| crystal | space group | system | experiment | functional | remark | result |
|---|---|---|---|---|---|---|
| Sr2RuAlO6 | Fm-3m | -1% biaxial strain in the (001) plane | - | HSE06 | not the ground state | density ρ 5.910 g/cc; mean nearest-neighbour distance 2.058 Å; shortest Al–neighbor distance in the first coordination shell 1.882 Å; longest Al bond length in the first coordination shell 1.933 Å; out-of-plane strain ε<sub>⊥</sub> for the (001) orientation 0.819 % |
| AgS<sub>2</sub>TaO<sub>7</sub> | Cmcm | - | - | r2SCAN+D3(BJ) | - | lattice parameter along the a axis 10.80 Å; unit cell dimension b 7.693 Å; lattice parameter c 7.166 Å; density ρ 5.184 g/cc; mean nearest-neighbour distance 1.687 Å |
| Mn<sub>2</sub>Fe<sub>3</sub>Co<sub>2</sub> intermetallic | Cm | - | - | HSE12 | - | magnetic moment 2.77 μB/atom |
| La2NiVO6 | R-3 | - | - | PBEsol | not the ground state | volume 11.5 Å³ per atom |
| Ni<sub>2</sub>AgCu<sub>5</sub> intermetallic | C2/m | +1% uniaxial strain parallel to [001] | - | EAM (force field) | - | volume 12.5 Å³ per atom |
| magnesium zirconium ruthenium germanide Mg<sub>2</sub>ZrRu<sub>4</sub>Ge | P4/mmm | - | - | HSE06 | without LO-TO splitting | highest Γ-point phonon frequency 353 cm⁻¹ |
| NiCo | Pmma | at 9 GPa | Co0.5Ni0.5 (alloy, fcc, Fm-3m) at ambient pressure: saturation moment per atom = 1.173 μB (298 K) | TM | - | magnetic moment 1.21 μB/atom |
| LaRu<sub>2</sub>GeSi | I4mm | - | - | LDA | - | density of states N(E) averaged over approximately E<sub>F</sub> ± 0.2 eV 0.449 states/eV per atom |
| ordered InAs<sub>0.25</sub>Sb<sub>0.75</sub> | I222 | - | - | PBEsol | - | lattice parameter along the a axis 3.148 Å; unit cell dimension b 8.089 Å; lattice parameter c 16.11 Å; density ρ 7.282 g/cc; mean nearest-neighbour distance 2.890 Å |
| titanium chromium boride Ti<sub>3</sub>CrB<sub>4</sub> | R-3m | - | - | PBEsol+DMFT | - | maximum PM-phase persistent d-shell moment 0.113 Bohr magnetons; largest instantaneous d-shell magnetic moment 1.808 Bohr magnetons; quasiparticle mass enhancement 1/Z 1.087 |
| TaTiMoPd intermetallic | P4mm | - | - | r2SCAN | - | density ρ 11.05 g/cc; mean nearest-neighbour distance 2.737 Å; lattice parameter along the a axis 3.224 Å; lattice parameter c 6.234 Å; average nearest-neighbor distance at the 14-coordinate Ta site 2.951 Å |
| SrP6 | Fddd | at 4 GPa | - | PBEsol | - | longest Sr bond length in the first coordination shell 3.120 Å; volumetric change -7.496 % |
| MgRhF6 | R-3 | - | - | HSE06 | - | magnetic moment 0.12 μB/atom |
| cubic Laves phase NbCo<sub>2</sub> | - | +3% uniaxial strain parallel to [001] | unstrained NbCo2 (Fd-3m): volume = 12.95 Å³/atom (diffraction) | LDA | - | volume 12.1 Å³ per atom |
| ScB3N4 | Cm | - | - | rev-vdW-DF2 | - | average nearest-neighbor distance at the 4-coordinate Sc site 2.121 Å |
| ordered Cd<sub>0.5</sub>Hg<sub>0.5</sub>S<sub>0.5</sub>Se<sub>0.25</sub>Te<sub>0.25</sub> | Amm2 | - | - | PET-OMat-S (machine-learned potential) | - | volume 29.9 Å³ per atom |
| AlSiO3 | P-31m | +2% uniaxial strain along [1-100] | - | SCAN | doubtful | conduction-band effective mass 1.20 m_0 |
| TiCu<sub>2</sub>Al intermetallic | Fm-3m | - | - | LDA | - | C<sub>44</sub> 115.2 GPa; Poisson's ratio (Voigt–Reuss–Hill average) 0.319; longitudinal acoustic velocity (polycrystalline average) 6.218 km s⁻¹; aggregate shear-wave velocity V<sub>S</sub> 3.209 km s⁻¹; Debye temperature from elastic constants 457.8 K |
| In5Ga3Se7S | P3m1 | - | - | HSE06+D3 | - | calculated minimum direct band gap 1.321 eV |
| D1a WNi<sub>4</sub> | - | - | - | HSE12s | - | calculated band-gap energy 0.00 eV |
| NbSn<sub>2</sub>Se<sub>4</sub>Te<sub>2</sub> | P3m1 | - | - | r2SCAN+D3(BJ) | - | calculated band-gap energy 0.00 eV |
| Mn<sub>2</sub>FePtNi<sub>8</sub> intermetallic | Cm | biaxially strained by +1.6% in the (100) plane | - | PBEsol | - | lattice parameter along the a axis 8.616 Å; unit cell dimension b 5.111 Å; lattice parameter c 6.245 Å; density ρ 10.03 g/cc; mean nearest-neighbour distance 2.481 Å; shortest Pt–neighbor distance in the first coordination shell 2.499 Å |
| ordered Mg<sub>0.5</sub>Cd<sub>0.5</sub>S<sub>0.5</sub>Te<sub>0.25</sub>Se<sub>0.25</sub> | P4/mmm | - | - | r2SCAN+D3(BJ) | - | volume 21.7 Å³ per atom |
| dizirconium silicide | Pnma | - | Zr2Si (I4/mcm): formation enthalpy = -210 kJ/mol (298 K) | rMS-RPBEl | doubtful: it includes the strain energy of another functional's geometry | ΔE<sub>f</sub> -0.67 eV per atom |
| LuVNO | P4/mmm | biaxially strained by +4.5% in the (001) plane | - | PBEsol+DMFT | - | maximum PM-phase persistent d-shell moment 2.835 Bohr magnetons; largest instantaneous d-shell magnetic moment 2.933 Bohr magnetons |
| BaFeSeO6 | P312, no. 149 | - | - | PBEsol | - | volume 13.4 Å³ per atom |
| vanadyl dibromide | Immm | magnetic ordering: ferromagnetic | - | rev-vdW-DF2 | - | ΔE<sub>f</sub> -1.62 eV per atom |
| CrAl intermetallic | P4/nmm | - | - | LDA | - | bulk elastic modulus 175 GPa |
| LiAgPb<sub>2</sub>Te<sub>2</sub>F<sub>2</sub> | P-4m2 | - | - | PET-MAD-S 1.6 (machine-learned potential) | - | C<sub>44</sub> 8.63 GPa; Poisson's ratio (Voigt–Reuss–Hill average) 0.370; longitudinal acoustic velocity (polycrystalline average) 2.922 km s⁻¹; aggregate shear-wave velocity V<sub>S</sub> 1.325 km s⁻¹; Debye temperature from elastic constants 157.6 K |
| Pb4SnSe2Te3 | Imm2 | - | - | PET-OMAD-S (machine-learned potential) | - | ΔE<sub>f</sub> -0.40 eV per atom |
| HgGaSSe | P6<sub>3</sub>mc | lattice fixed to that of InGaSSe | - | BEEF-vdW | - | density of states N(E) averaged over approximately E<sub>F</sub> ± 0.2 eV 0.754 states/eV per atom |
| A15 Cr<sub>3</sub>Os | - | - | - | RPA@r2SCAN | - | ΔE<sub>f</sub> 0.05 eV per atom |